DFT results

- β-HGaO₂, (001) biaxial strain, ε = +2%: HSE06@PBE calculated direct band gap 4.691 eV [measured: HGaO2 (Pnma): band gap = 5.27 eV (film)]
- CuAu-ordered Ga₂PAs: PBEsol+D3(BJ)+SOC calculated direct band gap 1.151 eV [measured: GaP0.5As0.5 (alloy, F-43m): smallest direct gap = 2.04 eV (polycrystal, 1e+17 carriers per cm³, 300 K, electroreflectance)]
- O5 Ta2 [Cmmm], uniaxially strained by +3% along [100]: HSE06@PBE calculated direct band gap 4.414 eV [measured: unstrained O5 Ta2 (Amm2): band gap = 4.0 eV (powder, diffuse reflectance)]
- zinc-blende CuCl [F-43m]: GW (G0W0@PBE) calculated direct band gap 1.599 eV [measured: band gap = 3.4 eV (0 K)]
- Al2 Mg1 O6 Zr1 [Imm2]: HSE06@PBE calculated direct band gap 5.662 eV
- Al4 P3 Sb1 [P-43m], +2% [001] uniaxial strain, lateral dimensions fixed: HSE06@PBE calculated direct band gap 1.220 eV
- Al4Se3S [P3m1]: PBE0@PBE calculated direct band gap 3.764 eV
- Ba1 O12 P4 Sr1 [P2/m], +1.5% [100]/[010] shear strain: HSE06@PBE calculated direct band gap 7.115 eV
- Br2 Cd1, ultrathin sheet, in the CdCl₂ lattice: PBE+SOC calculated direct band gap 3.093 eV
- Ge4OS3 [Pm], -0.8% uniaxial strain along [010]: HSE06@PBE calculated direct band gap 1.949 eV
- Li1 Sb1 Zn1 [P6₃mc]: DFT-PBE calculated direct band gap 0.510 eV
- Al2 Hf1 O6 Sr1 [Imm2], (100) in-plane biaxial strain of +3%, no out-of-plane cell relaxation: DFT-PBE calculated direct band gap 4.134 eV
- Al1 As2 Ga1 [P3m1]: GW (G0W0@PBE) calculated direct band gap 1.765 eV
- Ga1 In3 Se4 [P3m1], +1.8% [1-100]/[0001] shear strain: HSE06@PBE calculated direct band gap 0.948 eV
- O1 Sn1, ultrathin sheet: DFT-PBEsol calculated direct band gap 2.775 eV
- Al3 N8 Sc5 [R-3m], pressure: 4 GPa: DFT (LDA) calculated direct band gap 1.389 eV